Simulation summary

PBEsol+SOC run on SnS2 [Fd-3m] finished: calculated smallest direct gap = 1.156 eV; vs lab value: SnS2 (P-3m1): smallest direct gap = 2.88 eV (optical measurement)
PBE0 run on HgO [F-43m] (remark: doubtful: the k-mesh, or the interpolation on it, may be too coarse) finished: calculated bandgap energy = 0.52 eV; vs lab value: HgO (Pnma): band gap = 2.19 eV (photoconductivity)
RPBE run on GaGe2SbS5, sheet finished: average electron effective mass = 0.63 m0
r²SCAN+D4 run on BiAlO3 [R3m, rhombohedral], at 2.5 GPa (remark: doubtful: it includes the strain energy of another functional's geometry) finished: ΔH relative to R3c = 8.280 meV per atom